Computed values

At the DFT (PBEsol) level, Pd1 Ta2 (Fmmm, orthorhombic) (remark: without LO-TO splitting) shows a highest optical phonon frequency at Γ of 175 cm-1.
At the PET-OMAD-S (machine-learned potential) level, Pt1 V11 (Immm, orthorhombic) (remark: without LO-TO splitting) shows a highest optical phonon frequency at Γ of 286 cm-1.
According to PET-OMAD-S (machine-learned potential), Cu2 Ge1 In1 La1 (P4/nmm, tetragonal) (remark: without LO-TO splitting) has a highest optical phonon frequency at Γ of 231 cm-1.
According to MEAM (force field), Mn2FeNi (I-4m2) (remark: without LO-TO splitting) has a highest optical phonon frequency at Γ of 238 cm-1.
According to PET-OMat-S+D3(BJ) (machine-learned potential), bismuth selenoiodide (P2_1/m, monoclinic) (remark: without LO-TO splitting) has a highest optical phonon frequency at Γ of 176 cm-1. In experiments on BiSeI (Pnma), the highest zone-centre phonon is 181 cm⁻¹ (film, Raman).
According to DFT (PBEsol), Cu1 H2 Ti2 (I4/mmm, tetragonal) (remark: without LO-TO splitting) has a highest optical phonon frequency at Γ of 1329 cm-1.
According to DFT (PBEsol), Mo1 N4 Sc3 (P2/c, monoclinic) (remark: without LO-TO splitting) has a highest optical phonon frequency at Γ of 636 cm-1.
According to PET-MAD-S 1.6 (machine-learned potential), Cd3 Mg1 S1 Te3 (P3m1, trigonal) (remark: without LO-TO splitting) has a highest optical phonon frequency at Γ of 284 cm-1.
According to SG4, Ba2PtPd (P21/m) (remark: without LO-TO splitting) has a highest optical phonon frequency at Γ of 126 cm-1.
According to DFT (PBEsol), Au1 Ni2 Sn2 (P3m1, trigonal) (remark: without LO-TO splitting) has a highest optical phonon frequency at Γ of 241 cm-1.
According to SevenNet-l3i5 (machine-learned potential), F4 La2 S2 Sr1 (I4/mmm, tetragonal) (remark: without LO-TO splitting) has a highest optical phonon frequency at Γ of 355 cm-1.
At the PET-MAD-S 1.6 (machine-learned potential) level, Au1 Ir2 Zn3 (P4/mmm, tetragonal) (remark: without LO-TO splitting) shows a highest optical phonon frequency at Γ of 216 cm-1.
At the DFT (PBEsol) level, Au2 Pd3 Pt1 (P4/mmm, tetragonal) (remark: without LO-TO splitting) shows a highest optical phonon frequency at Γ of 202 cm-1.
At the DFT (PBEsol) level, PtAgBi2 (P-3m1) (remark: without LO-TO splitting) shows a highest optical phonon frequency at Γ of 164 cm-1.
At the DFT (PBEsol) level, Ag2 Se3 Sn1 (Cmc2_1, orthorhombic) (remark: without LO-TO splitting) shows a highest optical phonon frequency at Γ of 238 cm-1.
At the DFT (PBEsol) level, Ba2 Hg1 P1 Sb1 (P2_1/m, monoclinic) (remark: without LO-TO splitting) shows a highest optical phonon frequency at Γ of 306 cm-1.
According to DFT (PBEsol), Hf2RuSi2 (C2/m) (remark: without LO-TO splitting) has a highest optical phonon frequency at Γ of 449 cm-1.
According to MACE-MPA-0 (machine-learned potential), V3Mo (Immm) (remark: without LO-TO splitting) has a highest optical phonon frequency at Γ of 278 cm-1.
According to SevenNet-0 (machine-learned potential), Bi1 O6 Sc1 Sr2 (R-3, rhombohedral) (remark: without LO-TO splitting) has a highest optical phonon frequency at Γ of 651 cm-1.
According to PET-OMat-S (machine-learned potential), Si1 Zr8 (I4/mmm, tetragonal) (remark: without LO-TO splitting) has a highest optical phonon frequency at Γ of 238 cm-1.
At the DFT (PBEsol) level, C1 Ga1 Mn1 Ti1 (P6_3mc, hexagonal) (remark: without LO-TO splitting) shows a highest optical phonon frequency at Γ of 704 cm-1.
According to MACE-MPA-0 (machine-learned potential), Ni4 Rh1 (I4/mmm, tetragonal) (remark: without LO-TO splitting) has a highest optical phonon frequency at Γ of 253 cm-1.
At the SevenNet-0 (machine-learned potential) level, Cr1 Mo1 V2 (P4/mmm, tetragonal) (remark: without LO-TO splitting) shows a highest optical phonon frequency at Γ of 235 cm-1.
At the PET-OMat-S (machine-learned potential) level, Mn1 O6 Sr1 Te1 (P312, trigonal) (remark: without LO-TO splitting) shows a highest optical phonon frequency at Γ of 653 cm-1.